Calculated properties

With SevenNet-0 (machine-learned potential), we obtain for monoclinic K₂SiF₂Cl₄ (space group C2/m) a formation energy of -2.1 eV atom⁻¹.

Calculations on HfV2O4 (space group Imma) with optPBE-vdW (remark: doubtful: it includes the strain energy of another functional's geometry) yield a formation energy of -2.7 eV atom⁻¹.

With r²SCAN+SOC, we obtain for cubic SrCaAg₂ (space group Fm3̄m) a formation energy of -0.2 eV atom⁻¹.

With DFT (LDA), we obtain for cubic ZrAuCu₄ (space group F4̄3m) (remark: doubtful: it includes the strain energy of another functional's geometry) a formation energy of -0.3 eV atom⁻¹.

With MACE-MPA-0 (machine-learned potential), we obtain for monoclinic LuScSi₂O₇ (space group C2) a formation energy of -3.4 eV atom⁻¹.

With DFT-r2SCAN, we obtain for tetragonal HfThCl₈ (space group I4̄m2) a formation energy of -2.2 eV atom⁻¹.

With mBEEF, we obtain for monoclinic Cu₂CrAlO₄ (space group C2/m) (remark: doubtful: it includes the strain energy of another functional's geometry) a formation energy of -2.0 eV atom⁻¹.

Calculations on orthorhombic ScGaN₂ (space group Pmc2₁) with SCAN+rVV10 yield a formation energy of -1.3 eV atom⁻¹.

Calculations on HfTi2S6 (space group P-31m) with r²SCAN+D3(BJ) yield a formation energy of -1.7 eV atom⁻¹.

Calculations on trigonal MgYNi₂Bi₂ (space group P3̄m1) with AM05 yield a formation energy of -0.3 eV atom⁻¹.

In experiments on In2Te3 (cubic, F-43m), the formation enthalpy is -191 kJ/mol. Calculations on In2Te3 (space group I41md) with DFT (LDA) (remark: doubtful: it includes the strain energy of another functional's geometry) yield a formation energy of -0.2 eV atom⁻¹.

In the lab, Li2Ga (Cmcm) shows a formation enthalpy of -73.8 kJ/mol (by direct reaction calorimetry). With SevenNet-0 (machine-learned potential), we obtain for orthorhombic Li₂Ga (space group Cmcm) a formation energy of -0.3 eV atom⁻¹.

Calculations on AgScS2 (space group P3m1) with PET-OMAD-S (machine-learned potential) yield a formation energy of -1.3 eV atom⁻¹.

Calculations on MgTiPdIn (space group P4mm) with vdW-DF yield a formation energy of -0.4 eV atom⁻¹.

With DFT (LDA), we obtain for VWNbC3 (space group Imm2) (remark: doubtful: it includes the strain energy of another functional's geometry) a formation energy of -0.3 eV atom⁻¹.

With r²SCAN+D3(BJ), we obtain for Re4S3Se5 (space group P3m1) a formation energy of -0.2 eV atom⁻¹.

With PET-OMAD-S (machine-learned potential), we obtain for cubic RbNa₂Bi (space group Fm3̄m) a formation energy of -0.4 eV atom⁻¹.

Calculations on K2ZrTaO6 (space group Fm-3m) with SevenNet-l3i5 (machine-learned potential) yield a formation energy of -2.5 eV atom⁻¹.

Experiment gives ScS (NaCl type, Fm-3m) a formation enthalpy of -413 kJ/mol (298 K). With DFT (LDA), we obtain for hexagonal ScS (space group P6₃/mmc) a formation energy of -2.1 eV atom⁻¹.

With DFT-r2SCAN, we obtain for rhombohedral RbIO₃ (space group R3m) a formation energy of -1.1 eV atom⁻¹.

Measurements on LaAl3 (P63/mmc) find a formation enthalpy of -176 kJ/mol, or -0.456 eV/atom (powder, direct calorimetry). Calculations on LaAl3 (space group Pm-3m) with MS2 (remark: doubtful: it includes the strain energy of another functional's geometry) yield a formation energy of -0.3 eV atom⁻¹.

Calculations on tetragonal MgHfN₂ (space group I4₁/amd) with PET-OMat-S (machine-learned potential) yield a formation energy of -1.5 eV atom⁻¹.

Calculations on trigonal Hf₂SnSSe₅ (space group P3m1) with vdW-DF2 yield a formation energy of -1.0 eV atom⁻¹.

With r²SCAN+D3(BJ), we obtain for HfTi2Cu3 (space group P-3m1) a formation energy of -0.1 eV atom⁻¹.

With DFT-r2SCAN, we obtain for monoclinic Pb₃SnTe₄ (space group C2/m) a formation energy of -0.4 eV atom⁻¹.

With DFT (LDA), we obtain for rhombohedral LaAlIn₂O₆ (space group R3̄) a formation energy of -2.6 eV atom⁻¹.

With DFT-PBEsol, we obtain for MgYInSiO6 (space group R3) a formation energy of -2.7 eV atom⁻¹.

With DFT-HSE06, we obtain for TaRuN2 (space group Pmma) (remark: doubtful: it includes the strain energy of another functional's geometry) a formation energy of -0.3 eV atom⁻¹.

Calculations on monoclinic WMoSiGe₃ (space group Cm) with SCAN (remark: doubtful: it includes the strain energy of another functional's geometry) yield a formation energy of -0.1 eV atom⁻¹.

Calculations on rhombohedral Sn₃SiGe₄ (space group R3m) with PET-OMAD-S (machine-learned potential) yield a formation energy of 0.1 eV atom⁻¹.

With SevenNet-l3i5 (machine-learned potential), we obtain for Li2CdGeSe2Te2 (space group C2) a formation energy of -0.6 eV atom⁻¹.

With AM05, we obtain for tetragonal Co₃RuPd₄Si₄ (space group I4̄2m) (remark: doubtful: it includes the strain energy of another functional's geometry) a formation energy of -0.5 eV atom⁻¹.